Q: What does r²SCAN give for TiTa3C4 in Cmmm?
A: The volume is 11 Å³ per atom.

Q: What does r²SCAN give for DyCu4Be in P-6m2?
A: The volume is 14 Å³ per atom.

Task: estimate the r²SCAN+U result for K2NiF4-type Sr2MnO4.
Answer: volume 13 Å³ per atom
Experiment gives it a volume of 12.80 Å³/atom (diffraction).

Task: estimate the r²SCAN result for strontium azide in Fddd.
Answer: volume 15 Å³ per atom

Task: estimate the r²SCAN result for Ni3Cu4Zn in P4/mmm.
Answer: volume 11 Å³ per atom

Task: estimate the r²SCAN result for LiFeP in P4/nmm.
Answer: volume 14 Å³ per atom

Q: What does r²SCAN+rVV10 give for Cs2LiSbCl6 in Fm-3m?
A: The volume is 28 Å³ per atom.

Q: What does r²SCAN give for CuHg2InS4 in I-4?
A: The volume is 23 Å³ per atom.

Task: estimate the r²SCANh result for Mg2InSbN4 in Pmn2_1.
Answer: volume 14 Å³ per atom

Task: estimate the r²SCAN+rVV10 result for BeGeSb2 in I-42d.
Answer: volume 25 Å³ per atom

Task: estimate the r²SCAN result for MgIrGa in I212121.
Answer: volume 16 Å³ per atom

Q: What does r²SCAN+rVV10 give for Ti3Se3S in Cm?
A: The volume is 19 Å³ per atom.

Q: What does r²SCAN+rVV10 give for YInTe2 in R-3m?
A: The volume is 33 Å³ per atom.

Q: What does HSE06 give for Mg11Mn2O13 in Immm?
A: The volume is 10 Å³ per atom.

Q: What does r²SCAN give for MgPt5As in P4/mmm?
A: The volume is 16 Å³ per atom.

Q: What does r²SCAN give for Na3Pd20P6 in Fm-3m?
A: The volume is 15 Å³ per atom.

Task: estimate the r²SCAN result for Rb24Pb7SnF48 in P1 (spin-paired calculation).
Answer: volume 20 Å³ per atom

Task: estimate the r²SCANh result for Mg3Zn12GeSe16 in I-4m2.
Answer: volume 24 Å³ per atom

Q: What does HSE06 give for Zn3MoN4 in Pmm2?
A: The volume is 13 Å³ per atom.
When Zn3MoN4 (Pmn21) is measured, the volume is 12.33 Å³/atom (295 K, diffraction).

Task: estimate the HSE06 result for brannerite-type thorium titanate.
Answer: volume 13 Å³ per atom
In experiments on ThTi2O6 (C2/m), the volume is 12.86 Å³/atom (diffraction).

Task: estimate the r²SCAN result for W7Mo24Cr in Fm-3m.
Answer: volume 16 Å³ per atom

Q: What does r²SCAN+rVV10 give for B2 YIn?
A: The volume is 26 Å³ per atom.
In the lab, YIn (Pm-3m) shows a volume of 27.65 Å³/atom (diffraction).

Q: What does r²SCAN give for Co7Pt3 in C2/m?
A: The volume is 12 Å³ per atom.

Task: estimate the r²SCAN+rVV10 result for Cs2Sn2O3 in Pnma.
Answer: volume 26 Å³ per atom
In experiments on it, the volume is 26.63 Å³/atom (diffraction).

Q: What does r²SCAN+rVV10 give for HfMo2O8 in P-31m (no spin)?
A: The volume is 15 Å³ per atom.

Q: What does r²SCAN give for AuSbTe in C2/c?
A: The volume is 28 Å³ per atom.

Q: What does r²SCAN give for Mn6Rh5Al in Cmmm?
A: The volume is 14 Å³ per atom.

Q: What does r²SCAN+rVV10 give for CaSn2O3 in Pnma?
A: The volume is 18 Å³ per atom.

Task: estimate the r²SCAN result for Ir3Zn in R-3m.
Answer: volume 14 Å³ per atom

Task: estimate the r²SCAN+rVV10 result for LiAgInF5 in C2/c.
Answer: volume 14 Å³ per atom

Task: estimate the HSE06 result for CaCd7O8 in P-6m2.
Answer: volume 15 Å³ per atom

Q: What does r²SCAN give for BiSb2Te3 in P-3m1?
A: The volume is 34 Å³ per atom.